[Boltzmann equation in PET-MAD, on a structure that the potential relaxed and DFT didn't] Br8MgNa6 [Fm-3m], temperature: 300: average phonon linewidth-to-frequency ratio at 300 K from the Boltzmann transport equation with a machine-learned interatomic potential = 8.12 %
[r2SCAN] B2C4W5(11-20) surface [P63/mmc]: specific surface energy = 3.95 J m⁻²
[r2SCAN] ordered LiIn0.5Al0.5(01-18) surface [R-3m]: vacuum work function = 3.98 eV
[r2SCAN] O8Pt2SnZn2 [P43212]: κ_lat along the a axis at 300 K from the phonon Boltzmann equation in r2SCAN = 12.35 W/m·K, lattice thermal conductivity along the b axis at 300 K (BTE, r2SCAN) = 12.35 W/m·K, c-axis κ_lat at 300 K from first-principles Boltzmann transport (r²SCAN) = 11.66 W/m·K, κ-weighted median phonon MFP (r2SCAN, BTE, 300 K) = 192.1 nm, mean κ_lat at 300 K with no phonon–isotope scattering (r2SCAN phonon BTE) = 12.26 W/m·K, fractional four-phonon contribution to the inverse lifetime of heat-carrying phonons at 300 K from Boltzmann transport theory at the r2SCAN level = 4.8 %
[a Pourbaix diagram (r²SCAN, with tabulated energies of ions and oxides)] Hg2Mg [P6222], pH: 7: Gibbs free energy relative to the stable Pourbaix phases at 1.23 V and pH 7 = 2.60 eV per atom, proportion of atoms other than O and H forming aqueous or gaseous species at 1.23 V and pH 7 = 100 %, V(O-containing solid products)/V(parent) at pH 7, E = 1.23 V = 0.0
[r2SCAN] Sr5V3O13 [P-3]: magnetic moment per atom = 0.00 Bohr magnetons per atom
[r2SCAN] K2Ge2TaNbO10 [Pna21]: D_calc = 4.39 g/cm³, energy above the convex hull of competing phases = 1 meV atom⁻¹, energy of cohesion = 5.73 eV per atom
[r²SCAN+U] Cs7Cu7O16 [Cmcm]: D_calc = 3.68 g/cm³, energy above the convex hull of competing phases = 59 meV atom⁻¹
[r2SCAN] IrSiV6(321) surface [F4132]: specific surface energy = 3.11 J m⁻²
[r2SCAN] Os2SnZr [Fm-3m]: magnetic moment per atom = 0.00 Bohr magnetons per atom
[PBEsol] AsSSc(0001) surface [P3m1]: specific surface energy = 0.05 J m⁻²
[r²SCAN+U] F3HMn2 [P42/m]: formation energy = -2.19 eV per atom
[PBEsol] Ge3LaNi [I4mm]: shear modulus G = 54 GPa, elastic modulus = 137 GPa
[r2SCAN] Na3Fe2CoAs3 [Pmmn]: bulk modulus = 46 GPa
[Boltzmann equation in r²SCAN+U, with Cr's mass set to 69.7] CoCr(BO3)2 [R-3], temperature: 300, mass of: Cr, mass: 69.7 (remark: without scattering by spins): r2SCAN+U phonon thermal conductivity in the b direction at 300 K from the Boltzmann transport equation with one element's atomic mass changed = 46.61 W/m·K, c-axis lattice thermal conductivity at 300 K from the Boltzmann transport equation in r2SCAN+U with the atomic mass of one element modified = 38.76 W/m·K
[r2SCAN] theta-Ni2Si(11-24) surface, no spin: vacuum work function = 4.93 eV; vs experiment: Ni2Si (Pnma): work function 4.79 eV (polycrystal)
[r2SCAN] CsAuSi2Cl6 [Pa-3]: formation energy = -1.33 eV per atom
[r²SCAN+U] LiO4VZn [R-3]: magnetic moment per atom = 0.00 Bohr magnetons per atom
[r²SCAN+U] F6Li3U [C2/m] (remark: the magnetic order is undecided): largest atomic magnetic moment = 2.55 Bohr magnetons, volume magnetization μ0M = 0.33 T, E(lowest non-FM order) − E(FM) = 0.0 meV per magnetic atom
[r2SCAN] K2Ag [I4/mcm]: D_calc = 2.54 g/cm³, energy above the convex hull of competing phases = 112 meV atom⁻¹, energy of cohesion = 1.41 eV per atom, electronic density of states at the Fermi level N(EF) = 0.42 per eV per atom
[Meep, on r²SCAN] CuHfSi [I4/mmm]: contrast for dense lines and spaces on the mask = 94.9 %, mask-induced best-focus difference between two pitches = 6.0 nm
[HSE06] Ag2Ga2NiTe5 [Cm]: formation energy = -0.34 eV per atom
[PBEsol] GeMoZr [Cmce]: ωln = 15.5 meV, London magnetic penetration depth of the defect-free crystal = 69 nm, clean-limit coherence length = 122 nm, superconducting gap variation over the Fermi surface = 69 %, λ⟨ω²⟩ = 208 meV²
[r2SCAN] AlGeTaO6 [P42nm], (110) surface: specific surface energy = 1.15 J m⁻²